DFT results

formula & space group & case & theory & volume per atom [Å^3/atom] & measured \\
\hline
ZnGa6SiN8 & Pm & at 12 GPa & DFT-LDA & 10.6 & - \\
delta′-dititanium nitride & - & (001) in-plane biaxial strain of -3% & DFT-LDA & 11.5 & unstrained Ti2N (I41/amd): volume = 12.58 Å³/atom (diffraction) \\
antiperovskite InNTi3 & - & uniaxial strain ε = +1.5% along [110] & r²SCAN & 14.7 & - \\
FeAg & R-3m & -0.8% biaxial strain in the (10-10) plane & MACE-MPA-0 (machine-learned potential) & 15.0 & - \\
YAgSTe & Pmm2 & +1% biaxial strain in the (001) plane & GGA-PBEsol & 24.7 & - \\
Mg5O6Zn & Cmmm & under 8 GPa pressure & SevenNet-0 (machine-learned potential) & 9.3 & - \\
Li2O6PTa & P4/m & under 8 GPa pressure & GGA-PBE & 9.3 & - \\
AgAu3Pd & P3m1 & - & r²SCAN & 19.2 & - \\